Computed values

| formula | space group | system | method | remark | result | experiment |
|---|---|---|---|---|---|---|
| rhombohedral CdBe2Zn2Se5 (cadmium beryllium zinc selenide) | R3m | - | TASK | - | directionally averaged hole effective mass (harmonic mean) 0.585 m_e | - |
| trigonal GaAlBP3 | P3m1 | - | MACE-MPA-0 (machine-learned potential) | - | bulk modulus B0 89 GPa | - |
| rhombohedral ZnSnTe2 (zinc tin telluride) | R-3m | - | WC | - | N(E) within ~0.2 eV of EF 0.212 states/eV per atom | - |
| PbSn4SeTe4 | I4mm | +1% biaxial strain in the (100) plane | r²SCANh | - | computed Eg 0.49 eV | - |
| monoclinic BeMg3SeTe3 | Cm | - | HSE06 | - | computed Eg 2.90 eV | - |
| trigonal Ge2PtS2Te | P3m1 | - | PBEsol | - | cell volume per atom 19.3 Å3/atom | - |
| monoclinic ordered CdAs0.5P1.5 | C2 | - | HSE06 | - | computed Eg 1.30 eV | - |
| monoclinic BaN6 (barium nitride) | P21/m | - | SCAN+rVV10 | - | E_f -0.32 eV per atom | formation enthalpy = -22.3 kJ/mol (298.15 K) |
| tetragonal ScNiRhSi2 (scandium nickel rhodium silicide) | I-4m2 | - | r2SCAN | - | minimum optical phonon frequency ω_min at the Γ point (imaginary modes negative) 163.4 cm-1 | - |
| LiTaO3 | P-1 | - | MACE-MPA-0 (machine-learned potential) | - | cell volume per atom 12.8 Å3/atom | LiTaO3 (R3c): volume = 10.56 Å³/atom (diffraction) |
| tetragonal intermetallic Ti2CuIn | P4/mmm | - | HSE06 | without LO-TO splitting | highest-frequency Γ mode without LO–TO splitting 264 cm-1 | - |
| tetragonal intermetallic BaZnAl3 | I4mm | - | PBEsol | without LO-TO splitting | highest-frequency Γ mode without LO–TO splitting 300 cm-1 | - |
| Ta4ZrNbW2Co4 | Amm2 | - | mBEEF | - | N(E) within ~0.4 eV of EF 0.909 states/eV per atom | - |
| orthorhombic SrCaSb2O4Cl2 | Amm2 | - | r2SCAN | - | computed minimum direct band gap 3.770 eV | - |
| orthorhombic GaAlAsSb | Pmm2 | -1% biaxial strain in the (001) plane | PBEsol | - | strain energy per atom 1.619 meV per atom; mean in-plane stress (negative in compression) -0.975 GPa | - |
| cubic intermetallic CrGa | P213 | - | PBEsol+DMFT | not the ground state | largest screened d-shell local moment in the paramagnetic phase 1.765 Bohr magnetons; instantaneous d-shell moment (maximum over sites) 2.683 Bohr magnetons; quasiparticle mass renormalisation 3.401 | - |
| Mo2SiGe | Amm2 | - | optB88-vdW | - | E_f 0.07 eV per atom | - |
| Ba4O3F | Pm-3m | - | PBEsol | without LO-TO splitting | highest-frequency Γ mode without LO–TO splitting 229 cm-1 | - |
| tetragonal SrLu2S2H4 | I4/mmm | - | PBEsol | without LO-TO splitting | highest-frequency Γ mode without LO–TO splitting 1099 cm-1 | - |
| trigonal intermetallic VW2 | P-3m1 | - | PET-OMat-S (machine-learned potential) | - | stiffness matrix element C44 101.4 GPa; Voigt-Reuss-Hill Poisson ratio ν_VRH 0.339; longitudinal sound velocity vl (polycrystalline) 5.017 km/s; polycrystalline shear wave velocity 2.478 km/s; θD from the mean sound velocity 333.9 K | - |
| monoclinic Sr2SnPbSi (strontium tin lead silicide) | Pm | -1.2% biaxial strain in the (010) plane | r2SCAN | - | N(E) within ~0.2 eV of EF 0.321 states/eV per atom; strain energy per atom 2.638 meV per atom; mean in-plane stress (negative in compression) -1.141 GPa | - |
| tetragonal intermetallic IrRh2 | I4/mmm | - | r2SCAN | - | ρ0λ within the basal plane 3.698 10⁻¹⁶ Ω m²; (ρλ)_c 4.505 10⁻¹⁶ Ω m² | - |
| orthorhombic GaO (gallium oxide) | Immm | - | HSE06 | - | computed Eg 3.06 eV | - |
| hexagonal intermetallic Mn6ZnGaSn4 | P6/mmm | - | optB86b-vdW | - | magnetic moment per atom 1.14 μB per atom | - |